DFT results

WC run on Ni2PdTa [No. 123], on the lattice of TaFeNi2 finished: magnetization M = 0.0 μB per atom
r2SCAN run on AgAl4Co2 [No. 166], spins ferromagnetic finished: magnetization M = 0.2 μB per atom
EV93 run on Ag2BaS2SeTeV [No. 1], on the lattice of BaAg2HfTeS2Se finished: magnetization M = 0.1 μB per atom
HISS run on AlGaNp [No. 191] finished: magnetization M = 1.4 μB per atom
LDA run on Al3Co3NbTi [No. 25], on the lattice of TiNbRu3Al3 finished: magnetization M = 0.1 μB per atom
r2SCAN run on Mn3NP [Cmcm] finished: magnetization M = 1.7 μB per atom
LDA run on MgSe2V [No. 12] finished: magnetization M = 0.0 μB per atom
HSE06 run on VSn2PtS8 [P-3m1], spins alternating (10-10) planes finished: magnetization M = 0.0 μB per atom
LDA run on MnCoNi2 [Pmmm], +0.75% biaxial strain in the (001) plane finished: magnetization M = 0.0 μB per atom
WC run on B20 MnSi [P213], at 15 GPa finished: magnetization M = 0.4 μB per atom; vs experiment: MnSi (cubic B20, P213) at ambient pressure: saturation moment per atom 0.2 μB (single crystal, SQUID magnetometry)
HSE06 run on pyrochlore Lu2V2O7 [Fd-3m], at 2 GPa finished: magnetization M = 0.2 μB per atom; vs experiment: Lu2V2O7 (pyrochlore, Fd-3m) at ambient pressure: saturation moment per atom 0.169 μB (4.2 K)
r²SCAN+SOC run on GdIn2 [No. 191] finished: magnetization M = 2.4 μB per atom
LDA+SOC run on Co3Ni [No. 166], -1.5% biaxial strain in the (0001) plane finished: magnetization M = 1.3 μB per atom
PBEsol run on O8TiVW2 [No. 65] (remark: not the ground state) finished: magnetization M = 0.2 μB per atom
r2SCAN run on FeMn2Pb3 [No. 65], on the lattice of Mn2FeSn3 finished: magnetization M = 1.5 μB per atom
r2SCAN run on Hf4Mn2Fe3Co3 [R-3m] finished: magnetization M = 1.0 μB per atom